Crystal; Symmetry; Case; experimental value; Method; Remark; Result
MgNb₂Ni₃; P4/mmm; at the lattice parameters of MgNb₂Ir₃; -; r2SCAN; -; "mean distance to the nearest neighbour 2.714 Å; mean distance from the Ni site to its 12 nearest neighbours 2.820 Å"
RuIr; P4/nmm; at the lattice parameters of RuNi; -; r2SCAN; -; phonon-limited resistivity at 300 K 4.1 μΩ cm
La₂AsTe; R3̄m; -; -; r2SCAN+SOC; -; volume 32.0 Å³ per atom
Ba2Lu2O5; P4/mmm; at 12 GPa; -; PBEsol; without LO-TO splitting; highest zone-center phonon 812 cm⁻¹
InGaTe₃; Cmc2₁; +4.5% axial strain along [100] at fixed cross-section; -; PET-MAD-S 1.6+D3(BJ) (machine-learned potential); without LO-TO splitting; highest zone-center phonon 225 cm⁻¹
LiCuGa₂Se₄; I4̄; -; -; r2SCAN; -; "lattice constant a 5.699 Å; lattice constant c 11.05 Å; density 4.867 g/cm³; mean distance to the nearest neighbour 2.431 Å; shortest distance from Ga to its first shell of neighbours 2.419 Å; longest distance from Ga to its first shell of neighbours 2.428 Å"
SiO₂ (silica); I4̄2d; -; "SiO2 (quartz): refractive index 1.544 (at 589 nm, single tabulated index); SiO2 (quartz, P3121): size of the birefringence 0.009 (amethyst quartz); SiO2 (α-quartz, P3121): electronic permittivity 2.4"; r2SCAN; -; "mean electronic relative permittivity 2.151; long-wavelength refractive index (mean over directions) 1.467; birefringence (extraordinary less ordinary index) 0.003"
YZn₂AlSi; Imm2; -; -; PBEsol; without LO-TO splitting; highest zone-center phonon 386 cm⁻¹
MgCd₂TeSe₂; C2/m; -; -; r2SCAN; -; "density 6.168 g/cm³; mean distance to the nearest neighbour 2.828 Å; mean distance from Te to its 6 nearest neighbours 2.963 Å"
K₂CaPbO₄; P2/m; -; -; r2SCAN; -; formation energy -1.87 eV per atom
GeO2; P-3m1; -; GeO2 (rutile, P42/mnm): highest zone-centre phonon 870 cm⁻¹ (single crystal, B2g, Raman); r2SCAN+D3(BJ); without LO-TO splitting; highest zone-center phonon 621 cm⁻¹
CuAlTe2; I-42d; -; band gap 2.06 eV; DD-r2SCANH; -; calculated band gap 2.23 eV
InGa2AlP4; Amm2; -; -; PET-OMat-S (machine-learned potential); -; "mean lattice thermal conductivity at 300 K 30.08 W/(m K); mean lattice thermal conductivity at 300 K with a single isotope of each element 30.60 W/(m K)"
TaMo₅; P2/m; -; -; HSE12s; -; density of states within about 0.4 eV of the Fermi level 0.404 states/eV per atom
BaCuAs₂; Cmcm; at the lattice parameters of BaPdAs₂; -; r2SCAN; -; density of states within about 0.2 eV of the Fermi level 0.316 states/eV per atom
CdZnGeO₄; Imma; at the lattice parameters of CdZnSnO₄; -; GW (G₀W₀@r2SCAN); -; calculated band gap 1.61 eV